DFT results

Calculations on trigonal ordered SnSe0.25S1.75 (P3m1) with MACE-MPA-0+D3(BJ) (machine-learned potential) (remark: without LO-TO splitting) yield a highest phonon wavenumber at q = 0 (without LO–TO splitting) of 314 cm⁻¹.
Calculations on orthorhombic In2GaSb3 (Imm2) with PET-MAD-S 1.6 (machine-learned potential) (remark: without LO-TO splitting) yield a highest phonon wavenumber at q = 0 (without LO–TO splitting) of 202 cm⁻¹.
With r2SCAN+rVV10, we obtain for monoclinic ZrSnS4 (P2/m) (remark: without LO-TO splitting) a highest phonon wavenumber at q = 0 (without LO–TO splitting) of 336 cm⁻¹.
Calculations on ScIn2AlN4 (Cm) with DFT-PBEsol (remark: without LO-TO splitting) yield a highest phonon wavenumber at q = 0 (without LO–TO splitting) of 645 cm⁻¹.
With MACE-MPA-0 (machine-learned potential), we obtain for rhombohedral scandium aluminate (R3c) (remark: without LO-TO splitting) a highest phonon wavenumber at q = 0 (without LO–TO splitting) of 694 cm⁻¹.
Calculations on Ge5SSe2Te2 (Cm) with MACE-MPA-0 (machine-learned potential) (remark: without LO-TO splitting) yield a highest phonon wavenumber at q = 0 (without LO–TO splitting) of 229 cm⁻¹.
Calculations on tetragonal MoNi (P4/mmm) with SevenNet-l3i5 (machine-learned potential) (remark: without LO-TO splitting) yield a highest phonon wavenumber at q = 0 (without LO–TO splitting) of 257 cm⁻¹.
With PET-MAD-S 1.6 (machine-learned potential), we obtain for monoclinic YScN2 (C2/m) (remark: without LO-TO splitting) a highest phonon wavenumber at q = 0 (without LO–TO splitting) of 614 cm⁻¹.
Calculations on monoclinic SnSi3CGe3 (Cm) with DFT-PBEsol (remark: without LO-TO splitting) yield a highest phonon wavenumber at q = 0 (without LO–TO splitting) of 704 cm⁻¹.
Calculations on hexagonal TaW2N3 (P-6m2) with DFT-PBE (remark: without LO-TO splitting) yield a highest phonon wavenumber at q = 0 (without LO–TO splitting) of 484 cm⁻¹.
Calculations on WGeSi (Cmcm) with PET-OMat-S (machine-learned potential) (remark: without LO-TO splitting) yield a highest phonon wavenumber at q = 0 (without LO–TO splitting) of 360 cm⁻¹.
With MACE-MPA-0 (machine-learned potential), we obtain for rhombohedral NiHg2CdPb2 (R-3m) (remark: without LO-TO splitting) a highest phonon wavenumber at q = 0 (without LO–TO splitting) of 159 cm⁻¹.
Calculations on orthorhombic ordered TaW0.5Mo1.5 (Amm2) with PET-MAD-S 1.6 (machine-learned potential) (remark: without LO-TO splitting) yield a highest phonon wavenumber at q = 0 (without LO–TO splitting) of 217 cm⁻¹.
With EAM (force field), we obtain for PtCu2Al2 (C2/m) (remark: without LO-TO splitting) a highest phonon wavenumber at q = 0 (without LO–TO splitting) of 311 cm⁻¹.
Calculations on Sc2In2AlN5 (C2/m) with DFT-PBEsol (remark: without LO-TO splitting) yield a highest phonon wavenumber at q = 0 (without LO–TO splitting) of 630 cm⁻¹.
With PET-OMAD-S (machine-learned potential), we obtain for monoclinic InAl6 (C2/m) (remark: without LO-TO splitting) a highest phonon wavenumber at q = 0 (without LO–TO splitting) of 299 cm⁻¹.
Calculations on PtNiCu2 (Pmm2) with MACE-MPA-0 (machine-learned potential) (remark: without LO-TO splitting) yield a highest phonon wavenumber at q = 0 (without LO–TO splitting) of 225 cm⁻¹.
Calculations on Bi2Sb4Se3Te6 (C2/m) with PET-OMat-S+D3(BJ) (machine-learned potential) (remark: without LO-TO splitting) yield a highest phonon wavenumber at q = 0 (without LO–TO splitting) of 171 cm⁻¹.
With MACE-MPA-0+D3(BJ) (machine-learned potential), we obtain for HfSnS2Se2 (Pm) (remark: without LO-TO splitting) a highest phonon wavenumber at q = 0 (without LO–TO splitting) of 302 cm⁻¹.
Calculations on monoclinic Ga3Se2S (Cm) with PET-MAD-S 1.6+D3(BJ) (machine-learned potential) (remark: without LO-TO splitting) yield a highest phonon wavenumber at q = 0 (without LO–TO splitting) of 347 cm⁻¹.
Calculations on a sheet of graphite (C) (P63/mmc) (1 layer) with rev-vdW-DF2 (remark: without LO-TO splitting) yield a highest phonon wavenumber at q = 0 (without LO–TO splitting) of 1562 cm⁻¹.
Calculations on tetragonal RhCoAl2 (P4/mmm) with SevenNet-l3i5 (machine-learned potential) (remark: without LO-TO splitting) yield a highest phonon wavenumber at q = 0 (without LO–TO splitting) of 359 cm⁻¹.
Calculations on tetragonal BaSrHf2O6 (I-42m) with DFT-PBEsol (remark: without LO-TO splitting) yield a highest phonon wavenumber at q = 0 (without LO–TO splitting) of 802 cm⁻¹.
Calculations on trigonal MoSi3C4 (P3m1) with PET-OMat-S (machine-learned potential) (remark: without LO-TO splitting) yield a highest phonon wavenumber at q = 0 (without LO–TO splitting) of 840 cm⁻¹.
Calculations on orthorhombic MnIrB4 (Pmm2) with PET-OMat-S (machine-learned potential) (remark: without LO-TO splitting) yield a highest phonon wavenumber at q = 0 (without LO–TO splitting) of 910 cm⁻¹.
Calculations on monoclinic WMo2S3Se3 (Cm) with MACE-MPA-0+D3(BJ) (machine-learned potential) (remark: without LO-TO splitting) yield a highest phonon wavenumber at q = 0 (without LO–TO splitting) of 422 cm⁻¹.
In the lab, Sb2Te3 (rhombohedral, R-3m) shows a highest zone-centre phonon of 165 cm⁻¹ (Raman spectroscopy). Calculations on orthorhombic antimony telluride (Pnma) with PET-OMat-S+D3(BJ) (machine-learned potential) (remark: without LO-TO splitting) yield a highest phonon wavenumber at q = 0 (without LO–TO splitting) of 167 cm⁻¹.
With EAM (force field), we obtain for tetragonal TaNiAl2 (I-4m2) (remark: doubtful: it relaxed to a cell whose proportions differ from the given one's by over 8%; without LO-TO splitting) a highest phonon wavenumber at q = 0 (without LO–TO splitting) of 312 cm⁻¹.
With DFT-PBE, we obtain for tetragonal Y2Sc2InN5 (I4/mmm) (remark: without LO-TO splitting) a highest phonon wavenumber at q = 0 (without LO–TO splitting) of 622 cm⁻¹.
With PET-MAD-S 1.6 (machine-learned potential), we obtain for TaNbN (P3m1) (remark: without LO-TO splitting) a highest phonon wavenumber at q = 0 (without LO–TO splitting) of 505 cm⁻¹.
Calculations on tetragonal Fe2CoPd (P4/mmm) with SevenNet-l3i5 (machine-learned potential) (remark: doubtful: it relaxed to a cell whose proportions differ from the given one's by over 8%; without LO-TO splitting) yield a highest phonon wavenumber at q = 0 (without LO–TO splitting) of 217 cm⁻¹.
Calculations on Y2ScInN4 (R-3m) with SevenNet-l3i5 (machine-learned potential) (remark: without LO-TO splitting) yield a highest phonon wavenumber at q = 0 (without LO–TO splitting) of 586 cm⁻¹.